First-principles data

C7H2F4N2O (space group P21/c); r2SCAN+SOC; Eg (r2SCAN+SOC): 3.84 eV
CsTlSO4 (space group Cmcm); r2SCAN+SOC; Eg (r2SCAN+SOC): 3.34 eV
MgHgCl4 (space group C2/m); r2SCAN+SOC; Eg (r2SCAN+SOC): 2.85 eV
LiTiIrSi (space group F-43m); r2SCAN+SOC; Eg (r2SCAN+SOC): 1.17 eV
Rb2KInH6 (space group Fm-3m); r2SCAN+SOC; Eg (r2SCAN+SOC): 2.43 eV
C14H8Br2 (space group P21); r2SCAN+SOC; Eg (r2SCAN+SOC): 2.98 eV
CaScAlSiO6 (space group C2); r2SCAN+SOC; Eg (r2SCAN+SOC): 5.34 eV
K2SnTeO6 (space group R3); r2SCAN+SOC; Eg (r2SCAN+SOC): 3.33 eV
Sr5(BO3)3Br (space group C2221); r2SCAN+SOC; Eg (r2SCAN+SOC): 4.62 eV
Bi4V2O11 (space group C2); r2SCAN+SOC; Eg (r2SCAN+SOC): 1.84 eV
TaSbO5 (space group C2/c); r2SCAN+SOC; Eg (r2SCAN+SOC): 3.25 eV
C11H10Br2O3 (space group P21); r2SCAN+SOC; Eg (r2SCAN+SOC): 2.30 eV
alpha-NaNH2 (space group Fddd); r2SCAN+SOC; Eg (r2SCAN+SOC): 2.40 eV
ordered ZnTe0.2Se0.8 (space group I-4m2); r2SCAN+SOC; Eg (r2SCAN+SOC): 1.37 eV
AgNb(AsO4)2 (space group P-3m1); r2SCAN+SOC; Eg (r2SCAN+SOC): 2.67 eV
C6H9Cl3O (space group P21/c); r2SCAN+SOC; Eg (r2SCAN+SOC): 3.96 eV
La3O3(AsO4) (space group C2/m); r2SCAN+SOC; Eg (r2SCAN+SOC): 4.31 eV
La2InGaSe5 (space group Cmc21); r2SCAN+SOC; Eg (r2SCAN+SOC): 0.56 eV
AgUNbO6 (space group P-31c); r2SCAN+SOC; Eg (r2SCAN+SOC): 1.20 eV
YAgCdCl6 (space group P-31c); r2SCAN+SOC; Eg (r2SCAN+SOC): 3.30 eV
UI2Br4 (space group P-1); r2SCAN+SOC; Eg (r2SCAN+SOC): 0.47 eV
Fr2NaTlI6 (space group Fm-3m); r2SCAN+SOC; Eg (r2SCAN+SOC): 0.10 eV
RbPaI6 (space group C2/m); r2SCAN+SOC; Eg (r2SCAN+SOC): 1.21 eV
Cs2ZnSn (space group Cmcm); r2SCAN+SOC; Eg (r2SCAN+SOC): 0.88 eV
NH4AsO2 (space group P21/c); r2SCAN+SOC; Eg (r2SCAN+SOC): 4.08 eV
Li2Ca2BiSb (space group P-6m2); r2SCAN+SOC; Eg (r2SCAN+SOC): 0.30 eV
Rb5NaO2Se (space group P4/mmm); r2SCAN+SOC; Eg (r2SCAN+SOC): 0.91 eV
Na2MgI2Br2 (space group Cmmm); r2SCAN+SOC; Eg (r2SCAN+SOC): 4.17 eV
SrAgP (space group P63/mmc); r2SCAN+SOC; Eg (r2SCAN+SOC): 0.58 eV
Rb2Na2CeS4 (space group C2/m); r2SCAN+SOC; Eg (r2SCAN+SOC): 1.19 eV
Ra2SnO4 (space group I4/mmm); r2SCAN+SOC; Eg (r2SCAN+SOC): 2.94 eV
beta-Be3N2; r2SCAN+SOC; Eg (r2SCAN+SOC): 4.01 eV; vs lab value: Be3N2 (Ia-3): band gap = 3.8 eV (film, ellipsometry)